Q: What does evGW0@r²SCAN give for ordered GaTe0.5S0.5 (R3m, no. 160) (-3% uniaxial strain along [1-100])?
A: The calculated band gap is 1.64 eV.

Q: What does WC give for double perovskite Cs2NaBiBr6?
A: The mean electron effective mass is 0.41 electron masses.

Q: What does rSCAN give for Sr3Al3Si2SbO14 (P321, no. 150) (+0.75% biaxial strain in the (0001) plane)?
A: The calculated smallest direct gap is 4.846 eV.

Task: estimate the PBEsol result for D022 VPt3 (I4/mmm) (-3% uniaxial strain along [001]).
Answer: volume 14.3 Å³ per atom
When unstrained VPt3 (I4/mmm) is measured, the volume is 14.58 Å³/atom (diffraction).

Task: estimate the PET-OMat-S (machine-learned potential) result for FeNi5 (Cmmm, no. 65).
Answer: formation energy -0.06 eV per atom

Task: estimate the PBEsol result for CdSnO2Br2 (P4mm) (remark: doubtful: it includes the strain energy of another functional's geometry).
Answer: formation energy -0.91 eV per atom

Task: estimate the PET-OMAD-S (machine-learned potential) result for Nb2GaC MAX phase (+1% uniaxial strain along [0001]).
Answer: energy relative to the unstrained cell 0.801 meV/atom and uniaxial stress, positive in tension 1.859 GPa

Q: What does r²SCAN give for ordered ZrSiTe0.5Se0.25S0.25 (Imm2, no. 44) (remark: doubtful: it includes the strain energy of another functional's geometry)?
A: The energy relative to the I4mm order is 16.66 meV/atom.

Task: estimate the LDA result for BaZrN2 (R-3m) (-0.8% biaxial strain in the (10-10) plane).
Answer: mean Fermi velocity 3.006 10⁵ m/s

Q: What does PBEsol give for Cs2K2HfS4 (C222, no. 21)?
A: The mean electron effective mass is 0.53 electron masses.

Q: What does PBEsol give for Gd2O3 (P6_3/mmc, no. 194)?
A: The density is 7.694 g/cm³, the mean distance to the nearest neighbour is 2.240 Å, the lattice constant a is 3.748 Å, the lattice constant c is 12.86 Å and the mean distance from the Gd site to its first shell of neighbours is 2.292 Å.
In experiments on Gd2O3 (Ia-3), the density is 7.407 g/cm³ (291 K, pycnometry).

Q: What does PBEsol give for GaAlN2 (Cm) (-2.4% biaxial strain in the (001) plane)?
A: The mean electron effective mass is 0.26 electron masses.